compound  space group  case  theory  remark  result  experimental value
MgNiO2  I41/amd  +1% biaxial strain in the (001) plane  MACE-MPA-0 (machine-learned potential)  not the ground state  strain energy per atom 1.625 meV/atom; average of the two in-plane principal stresses (tension taken as positive) 2.660 GPa  -
rubidium osmium fluoride RbOsF₆  R3̄m, #166  -  hybrid DFT (HSE06)  -  maximum site-projected spin moment 1.727 μB  -
Zr3Pd  Pm-3n  -  DFT (r2SCAN)  -  V/N 20.5 Å3/atom  -
W  Pm-3n  -  DFT (LDA)  -  V/N 15.6 Å3/atom  volume 16.42 Å³/atom (diffraction)
Ba2SrH3O3Br3  R3  +2% uniaxial strain along [11-20]  HSE06+BSE  -  n(589 nm) with excitonic effects 1.917  -
ScSbSe3  P21/m  -  HSE06+D3(BJ)  -  calculated electronic band gap 0.99 eV  -
Ba₃ZnN₂O  P4/mmm, #123  -  DFT (r2SCAN)  -  enthalpy of formation -1.25 eV/atom  -
Co4Hf3Ga  Im-3m  -  DFT (r2SCAN)  -  calculated density 11.79 g/cm^3; average nearest-neighbour interatomic distance 2.679 angstrom; a-axis length 6.188 angstrom; average bond length from Ga to its 8 closest atoms 2.679 angstrom; average bond length from Hf to its 8 closest atoms 2.679 angstrom  -
Sc2RhPd  P4/mmm  -  hybrid DFT (HSE06)  -  enthalpy of formation -1.15 eV/atom  -
ZrCoZn  Cmcm  -  DFT-PBEsol  -  compression modulus 156 GPa  -
ordered HgGe₀.₅Si₀.₅As₂  I4̄, #82  uniaxial strain ∥ [001]: -1%  hybrid DFT (HSE06)  -  V/N 24.5 Å3/atom  -
strontium aluminum carbide SrAl₂C₂  P3̄m1, #164  (0001) plane strained biaxially by -1%  DFT (r2SCAN)  -  a-axis length 3.483 angstrom; lattice parameter c 6.610 angstrom; calculated density 3.959 g/cm^3; average nearest-neighbour interatomic distance 2.219 angstrom; shortest C–X distance (X in the first shell) 2.066 angstrom; largest C–ligand distance in the first coordination shell 2.150 angstrom  -
InGaNAs  P3m1  -  MACE-MPA-0 (machine-learned potential)  -  compression modulus 80 GPa  -
Ti-Pd-Pt compound TiPdPt  P6₃/mmc, #194  -  PET-OMAD-S (machine-learned potential)  -  compression modulus 202 GPa  -
Cd7HgTe8  P3m1  -  DFT-PBEsol  -  compression modulus 41 GPa  -
V-Mn-Al compound V₂Mn₃Al  Cmmm, #65  uniaxial strain ∥ [100]: +1.6%  PET-OMat-S (machine-learned potential)  -  lowest q = 0 optical phonon frequency ν_opt (minus sign if imaginary) 172.6 cm^-1  -